DFT results

With r2SCAN+U, we obtain for Ni7O8 [#65] a compression modulus of 184 GPa.
In experiments on CuAlO2 (R-3m), the bulk modulus is 200 GPa (high-pressure X-ray diffraction). Calculations on 2H-copper aluminum oxide with r2SCAN+rVV10 yield a compression modulus of 192 GPa.
With r2SCAN+U, we obtain for chrysoberyl-type beryllium chromite a compression modulus of 222 GPa.
With DFT (PBEsol), we obtain for FeLiP [#129] a compression modulus of 83 GPa.
With r2SCAN+rVV10, we obtain for Ag2AlAs4InK4 [#23] a compression modulus of 33 GPa.
Calculations on Au2O8Pd5 [#14] with DFT (PBEsol) yield a compression modulus of 129 GPa.
With r2SCAN meta-GGA, we obtain for B3W4 [#12] a compression modulus of 331 GPa.
With r2SCAN meta-GGA, we obtain for In2Se3Zn [#160] a compression modulus of 27 GPa.